formula, space group, case, measured, functional, volume [Å³/atom]
MnCr2As2O10, #70, -, -, PBE+U, 11.9
FeCoPtNi, #47, at a pressure of 3 GPa, -, EAM (force field), 11.5
BaPbSn2O6, #25, -, -, MACE-MPA-0 (machine-learned potential), 14.5
rhombohedral CsGeBr3, #160, (0001)-plane biaxial strain: +1%, -, GGA-PBE, 39.2
In4Ga3As3Sb4, #8, -, -, PET-OMat-S (machine-learned potential), 30.7
Ag, R-3m, -, Ag (Fm-3m): volume = 17.06 Å³/atom (diffraction), SCC-DFTB (tight binding), 19.3
GeNbO4, #166, -, -, MACE-MPA-0 (machine-learned potential), 10.6
TiRuO3, #161, (0001)-plane biaxial strain: -3%, -, MACE-MPA-0 (machine-learned potential), 10.2